[PBEsol] CsPbClI₂ (Pmmm), under 3 GPa pressure: calculated E_g (direct) = 2.239 eV
[HSE06@PBE] ordered ZnGa₁.₅Al₀.₅O₄ (R3̄m), (0001)-plane biaxial strain: +1.5%: calculated E_g (direct) = 4.447 eV
[HSE06] InP (P6₃mc), keeping the InAs lattice: calculated E_g (direct) = 0.558 eV; vs observed: InP (P63mc): band gap = 1.42 eV (nanostructure, 300 K, photoluminescence)
[LDA] ordered TiSi₀.₅Ge₀.₅O₄ (Imm2), keeping the Sn₂SiGeO₈ lattice: calculated E_g (direct) = 1.105 eV
[r2SCAN] YScTa₂O₈ (P2), ε_[010] = +1%, uniaxial: calculated E_g (direct) = 4.696 eV
[HSE06@PBE] As₂Se₃, two-dimensional structure: calculated E_g (direct) = 2.408 eV
[HSE06@PBE] KCaI₃ (P4/mbm): calculated E_g (direct) = 4.533 eV
[HSE06@PBE] ordered Ga₀.₇₅Al₀.₂₅N (P3m1): calculated E_g (direct) = 3.630 eV; vs observed: Ga0.75Al0.25N (alloy, P63mc): band gap = 3.95 eV (film, 106 nm, 300 K, spectroscopic ellipsometry)